ZrAs (zirconium monoarsenide) (No. 225) | PET-OMat-S (machine-learned potential) | shear modulus (Hill average) 43.99 GPa | Young's modulus (Hill average) 117.9 GPa | elastic constant C11 278.1 GPa | elastic constant C12 44.77 GPa | elastic constant C44 19.69 GPa
W3MoTe8 (Pm) | PBE+D3(BJ) | shortest distance from Te to its first shell of neighbours 2.704 Å | longest distance from Te to its first shell of neighbours 2.817 Å
Ge2Bi2Te, sheet | PW91 | density of states within about 0.2 eV of the Fermi level 0.569 states/eV per atom
MnFe₃Pt₂Co₂ (No. 47) | PET-OMat-S (machine-learned potential) | shear modulus (Hill average) 72.14 GPa | Young's modulus (Hill average) 179.7 GPa | Poisson's ratio (Hill average) 0.245 | longitudinal speed of sound in a polycrystal 4.266 km/s | transverse speed of sound in a polycrystal 2.478 km/s | elastic Debye temperature 349.0 K
tetragonal germanium dioxide, -1.5% uniaxial strain along [001] | HSE06@PBE | theoretical smallest direct gap 3.354 eV [expt.: unstrained GeO2 (rutile, P42/mnm): band gap 4.68 eV]
Fe₃CoPt₄Ni₄ (No. 25) | EAM (force field) | lowest optical phonon at the zone centre (negative if imaginary) 65.50 cm⁻¹
Sn2GeSiO8 (P2/m) | MACE-MPA-0 (machine-learned potential) | formation energy -1.96 eV/atom
SiP2O7 (P63/m), -1% biaxial strain in the (0001) plane | LDA | hole mass (harmonic mean over directions) 1.808 m_e
BiSb3Se3Te3, sheet | GGA-PBEsol (remark: doubtful) | hole mass (harmonic mean over directions) 0.309 m_e
hexagonal chromium disilicide, +2.4% uniaxial strain along [0001] | r²SCAN (remark: without LO-TO splitting) | highest zone-center phonon 477 cm-1 [expt.: unstrained CrSi2 (P6422): highest zone-centre phonon 456 cm⁻¹ (single crystal, 295 K, circularly polarised Raman)]
HfSn₃S₃Se₅ (No. 6), -2.25% biaxial strain in the (001) plane, other dimensions held | r2SCAN0 (remark: doubtful: the step to a band edge, which was taken from another method's bands, may not hold here) | theoretical smallest direct gap 1.620 eV
TaSiCSn (No. 25), -2.4% biaxial strain in the (001) plane | GGA-PBE (remark: doubtful) | energy relative to the unstrained cell 13.92 meV/atom
CrAs (chromium arsenide) (No. 194) | GGA-PBEsol | magnetic moment 1.22 μB/atom [expt.: CrAs (zincblende, F-43m): saturation moment per atom 1.5 μB (film, 300 K, epitaxial on GaAs(001), field in plane, SQUID magnetometry)]
Zr5CrN6 (Pmmm), on the lattice of Zr5TiN6 | GGA-PBEsol | theoretical band gap 0.00 eV
ScAlO₃ (scandium aluminate) (No. 167) | GGA-PBEsol | volume 9.4 Å³/atom [expt.: ScAlO3 (Pnma): volume 9.30 Å³/atom (293 K, diffraction)]
CdZnCl4 (I-4), -1% biaxial strain in the (100) plane | HSE06@PBE | theoretical smallest direct gap 5.001 eV
Si₃GeSn₂ (No. 44) | LDA | lowest optical phonon at the zone centre (negative if imaginary) 53.70 cm⁻¹
Ti₂CO₆ (No. 21) | HSE | theoretical band gap 4.72 eV
Li₂NbBiO₆ (No. 146) | r²SCAN | hole mass (harmonic mean over directions) 2.074 m_e
MoSn₃S₈ (No. 166), -1% biaxial strain in the (0001) plane | GGA-PBE | volume 23.7 Å³/atom
CdSiCO (No. 156) | GGA-PBEsol | formation energy 0.27 eV/atom
In₄BAsSb₄ (No. 160) | PET-OMAD-S (machine-learned potential) (remark: without LO-TO splitting) | highest zone-center phonon 517 cm-1
PbHgI₄ (No. 156) | PBEsol+D3 | electron effective mass 0.47 m_e
ordered In₀.₅GaAl₀.₅O₃ (No. 8), at 9 GPa | GGA-PBE | lattice constant a 11.04 Å | lattice constant b 3.031 Å | lattice constant c 6.488 Å | density 6.000 g/cm³ | mean distance to the nearest neighbour 1.901 Å | shortest distance from O to its first shell of neighbours 1.804 Å
Na6AsBi (P-6m2) | SevenNet-0 (machine-learned potential) | volume 28.9 Å³/atom
Li₃Mg₃Ag₂ (No. 38) | PET-OMat-S (machine-learned potential) | bulk modulus 34 GPa
ilmenite-type lithium niobate (No. 148) | SevenNet-l3i5+D3(BJ) (machine-learned potential) | volume 11.2 Å³/atom [expt.: volume 11.26 Å³/atom (diffraction)]
PbSiGe₂ (No. 115) | LDA | formation energy 0.21 eV/atom
Ta₂MoCN₂ (No. 187) | optB88-vdW | density of states within about 0.2 eV of the Fermi level 0.317 states/eV per atom
KHF₂ (potassium bifluoride) (No. 140), -1.2% biaxial strain in the (110) plane | LDA | energy relative to the unstrained cell 1.320 meV/atom | mean in-plane stress, positive in tension -0.971 GPa
CaPbCrNbO₆ (No. 216) | PET-OMat-S (machine-learned potential) | volume 12.7 Å³/atom
Mg₃SnO₄ (No. 8) | LDA (remark: doubtful) | electron effective mass 1.15 m_e